First-principles data

1. HfZr$_{2}$CrN$_{4}$ (C2, monoclinic): DFT-r2SCAN net moment 0.35 μB per atom
2. NpSn3 (Pm-3m), +4.5% biaxial strain in the (001) plane, other dimensions held: DFT-r2SCAN net moment 0.00 μB per atom
3. Co$_{2}$Au$_{5}$Si (Pbam, orthorhombic): DFT-PBEsol net moment 0.23 μB per atom
4. Ca2ScRuO6 (C2/m, #12): vdW-DF-C09 net moment 0.26 μB per atom
5. HfMnCoRh (F-43m), +1% uniaxial strain along [001]: TPSS net moment 1.26 μB per atom
6. NbRh$_{2}$Fe (P4/mmm, tetragonal): PBEsol+SOC net moment 0.78 μB per atom
7. FeCoRuGe (R3m, rhombohedral): N12 net moment 1.12 μB per atom [experiment: FeCoRuGe (F-43m): saturation moment per atom 1.25 μB (5 K, isothermal magnetisation)]
8. PrNiSi (P4/nmm): DFT-r2SCAN (remark: 4f moments left out) net moment 0.00 μB per atom
9. Ru$_{2}$PtMn (Pmmm, orthorhombic): DFT-HSE06 net moment 0.00 μB per atom
10. Fe2NiB (I-4), +0.5% uniaxial strain along [001]: DFT-r2SCAN net moment 1.38 μB per atom
11. Fe$_{6}$SnGe (P4/mmm, tetragonal), in the Fe$_{6}$GaGe lattice: GAM net moment 1.93 μB per atom
12. Co$_{2}$Al$_{3}$ (I4/mmm, tetragonal), at 3 GPa: DFT (LDA) net moment 0.10 μB per atom